Task: estimate the r2SCAN+rVV10 result for orthorhombic AlSbTeSe2 in Pnma.
Answer: net magnetic moment μ 0.00 μB per atom

Q: What does r2SCAN+U give for rhombohedral sodium iron oxide NaFeO3 in R-3?
A: The net magnetic moment μ is 0.00 μB per atom.

Task: estimate the r²SCAN result for Y2Ni11Be6 in R-3m.
Answer: net magnetic moment μ 0.00 μB per atom

Q: What does r²SCAN give for tetragonal uranium rhodium platinum silicide URhPtSi2 in P4/nmm?
A: The net magnetic moment μ is 0.00 μB per atom.

Q: What does r²SCAN give for Na4IrO5 in P-1?
A: The net magnetic moment μ is 0.00 μB per atom.

Q: What does GGA-PBEsol give for rhombohedral rubidium scandium chromium oxide Rb3Sc2CrO6 in R-3m (remark: the magnetic order is undecided)?
A: The net magnetic moment μ is 0.25 μB per atom.

Task: estimate the r²SCAN result for Sc3Cr2Si3 in Cmcm.
Answer: net magnetic moment μ 0.00 μB per atom

Task: estimate the r²SCAN result for tetragonal barium praseodymium manganese oxide BaPrMn2O5 in P4/mmm (remark: 4f moments left out).
Answer: net magnetic moment μ 0.00 μB per atom

Q: What does GGA-PBE give for trigonal lithium nickel nitride Li5NiN2 in P-3m1?
A: The net magnetic moment μ is 0.12 μB per atom.

Task: estimate the r²SCAN result for monoclinic MnBiO3 in C2/c.
Answer: net magnetic moment μ 0.80 μB per atom
In experiments on it, the saturation moment per atom is 0.72 μB (monoclinic distorted perovskite, ceramic, 5 K, magnetometry).

Task: estimate the r²SCAN result for orthorhombic sodium copper arsenide Na2CuAs in Cmcm.
Answer: net magnetic moment μ 0.00 μB per atom

Q: What does GGA-PBE give for HoIr2 in Fd-3m (remark: 4f moments left out)?
A: The net magnetic moment μ is 0.00 μB per atom.
When it is measured, the saturation moment per atom is 2.5 μB (MgCu2 type, 0 K).

Task: estimate the r2SCAN+rVV10 result for triclinic PtSe2Br6 in P-1.
Answer: net magnetic moment μ 0.00 μB per atom

Q: What does r2SCAN+rVV10 give for monoclinic CdMoO6Se in P2_1?
A: The net magnetic moment μ is 0.00 μB per atom.

Q: What does r²SCAN give for monoclinic thallium aluminum fluoride TlAlF4 in P2/c?
A: The net magnetic moment μ is 0.00 μB per atom.

Task: estimate the r²SCAN result for TlCuTe in Pnma.
Answer: net magnetic moment μ 0.00 μB per atom